- FePt₃Ni₁₂ in P4/mmm: EAM (force field) (remark: without LO-TO splitting) highest-frequency Γ mode without LO–TO splitting 304 cm⁻¹
- SnSiC₂ in R3m, on the lattice of GeSiC2: rev-vdW-DF2 (remark: without LO-TO splitting) highest-frequency Γ mode without LO–TO splitting 1039 cm⁻¹
- Ti₆CrMn₅ in Cmmm: MACE-MPA-0 (machine-learned potential) (remark: without LO-TO splitting) highest-frequency Γ mode without LO–TO splitting 265 cm⁻¹
- MgCdZn2O4 in R3m: PBEsol (remark: without LO-TO splitting) highest-frequency Γ mode without LO–TO splitting 596 cm⁻¹
- HgCu₃S₃Te in P3m1: MACE-MPA-0 (machine-learned potential) (remark: without LO-TO splitting) highest-frequency Γ mode without LO–TO splitting 306 cm⁻¹
- Pt₄CoCu₅ in C2/m: EAM (force field) (remark: without LO-TO splitting) highest-frequency Γ mode without LO–TO splitting 254 cm⁻¹
- YMn₂Ga₂ in I4/mmm: MACE-MPA-0 (machine-learned potential) (remark: not the ground state; without LO-TO splitting) highest-frequency Γ mode without LO–TO splitting 221 cm⁻¹
- CClN in Pmmn, at 4.5 GPa: rVV10 (remark: without LO-TO splitting) highest-frequency Γ mode without LO–TO splitting 2237 cm⁻¹ [experimental value: CClN (Pmmn) at ambient pressure: highest zone-centre phonon = 2210 cm⁻¹ (polycrystal, 78 K, Raman)]